| compound | symmetry | system | method | remark | result | lab value |
|---|---|---|---|---|---|---|
| cubic NaH (sodium hydride) | Pm-3m | - | r2SCAN+rVV10 | - | calculated band gap 1.56 eV | - |
| tetragonal barium metatitanate | P4mm | interstitial K atom (K(i)) | a hydrogen-like model (on r2SCAN's band mass) | a hydrogen-like estimate | position of the defect's donor level below E_CBM 0.00 eV; deepest defect energy level (above the VBM or below the CBM, whichever is closer) 0.00 eV | - |
| cubic ordered Ta0.5Nb0.5W | Fm-3m | - | DFT (r2SCAN) | - | V/N 16.8 Å³ per atom | - |
| monoclinic Ba2LuZrHO5 | Cm | - | DFT (r2SCAN) | - | formation energy from the elements -3.13 eV atom⁻¹ | - |
| SrMg2Se3 | P-3m1 | - | DFT (r2SCAN) | - | electronic contribution to the dielectric constant from r2SCAN 5.54 | - |
| trigonal Ga2AlP3 | P3m1 | - | hybrid DFT (HSE06) | - | calculated band gap 2.16 eV | - |
| trigonal Hf8Tl2Al2N5 | P-3m1 | - | DFT (PBEsol) | - | net magnetic moment μ 0.00 μB/atom | - |
| Ta9Au2 | R-3m | (11-20) surface | DFT (r2SCAN) | - | vacuum work function 4.56 eV | - |
| defect chalcopyrite HgIn2Te4 | - | - | r2SCAN+rVV10 | - | V/N 35.1 Å³ per atom | volume = 33.81 Å³/atom (diffraction) |
| (100) monoclinic PdPtSb2Se2 surface | P21 | - | r2SCAN+rVV10 | - | surface energy γ 0.50 J/m^2 | - |
| (310) orthorhombic HfZr2 surface | Cmcm | - | DFT (r2SCAN) | - | vacuum work function 3.75 eV | - |
| trigonal ordered CuIn0.5Ga0.5O2 | P-3m1 | - | DFT (r2SCAN) | - | G 47 GPa; modulus of elasticity 127 GPa | - |
| orthorhombic TlReO4 (thallous perrhenate) | Pbcn | (141) slab | r2SCAN+rVV10 | - | surface energy γ 0.26 J/m^2 | - |
| Pb3Zr2TiO9 | P3m1 | - | r2SCAN+rVV10 | - | volumetric mass density 8.01 g/cm3; decomposition energy (negative if stable) 29 meV/atom; cohesive energy 6.13 eV atom⁻¹ | - |
| rhombohedral Na2BiNbO6 | R3 | - | SCAN | - | calculated band gap 1.95 eV | - |
| monoclinic ThBPO3N2 | P21/c | - | DFT (r2SCAN) | - | V/N 11.2 Å³ per atom | - |
| tetragonal ordered In0.5Ga0.5N | P-4m2 | temperature: 300, carriers: electrons, doping: 19 | DFT (r2SCAN) | - | ratio of the maximum n-type power factor along the best axis to the worst-axis power factor at the same carrier concentration (AMSET, 300 K) 1.3; peak n-type ZT at 300 K with an assumed lattice thermal conductivity 0.17; electron DP constant 3.1 eV; electronic dielectric constant supplied to AMSET 7.6; relative permittivity εr (static, AMSET input) 12.8; effective polar optical phonon energy ħω_po 74 meV | - |
| LaCdAsO | R-3m | - | DFT (r2SCAN) | - | formation energy from the elements -1.98 eV atom⁻¹ | - |
| orthorhombic Ti2GaGe2Sb | Cmcm | - | DFT (r2SCAN) | - | V/N 17.4 Å³ per atom | - |
| hexagonal PdReN2 | P63/mmc | rich: N | DFT (r2SCAN) | - | surface energy of the most stable facet and termination in the N-rich limit 2.33 J/m^2 | - |
| tetragonal LaZnPO | P4/nmm | - | r2SCAN+rVV10 | - | formation energy from the elements -2.12 eV atom⁻¹ | - |
| CoTa3S6 | P6322 | (0001) surface, slab: large | RPBE | - | hydrogen adsorption energy calculated with the RPBE functional 0.20 eV; energy of adsorption of OH (GGA-RPBE) -0.32 eV; ΔE_H* − ΔE_OH* from RPBE 0.52 eV | - |
| triclinic YAg8Mn7F48 | P1 | - | r2SCAN+U | - | formation energy from the elements -2.15 eV atom⁻¹ | - |
| (001) orthorhombic Mn3Fe9Si4 surface | Amm2 | - | DFT (r2SCAN) | - | surface energy γ 1.97 J/m^2 | - |
| triclinic Li2Ba3(O2)4 | P-1 | - | hybrid DFT (HSE06) | - | formation energy from the elements -1.72 eV atom⁻¹ | - |
| tetragonal CsRuIrSi2 | I-4m2 | - | DFT (r2SCAN) | - | volumetric mass density 6.50 g/cm3; decomposition energy (negative if stable) 156 meV/atom; cohesive energy 5.09 eV atom⁻¹; density of states at the Fermi level 0.42 per eV per atom | - |
| triclinic Ru11TcO47Br | P1 | - | optB86b-vdW | - | formation energy from the elements -0.79 eV atom⁻¹ | - |
| triclinic Th2Ir2Pt4Ga | P-1 | - | DFT (r2SCAN) | - | formation energy from the elements -0.96 eV atom⁻¹ | - |
| trigonal HfTi2O6 | P-31m | - | hybrid DFT (HSE06) | - | calculated smallest direct band-gap energy Eg,dir 4.53 eV; calculated band gap including spin-orbit coupling 4.25 eV | - |
| orthorhombic GaCl (gallium(I) chloride) | Cmcm | - | optB86b-vdW | - | volumetric mass density 3.58 g/cm3; decomposition energy (negative if stable) 15 meV/atom | - |
| hexagonal CaTa2Re2Ru45Os6 | P-6m2 | - | DFT (r2SCAN) | - | V/N 13.9 Å³ per atom | - |
| orthorhombic RhTaO4 | Pca21 | - | HSEsol | - | net magnetic moment μ 0.00 μB/atom | - |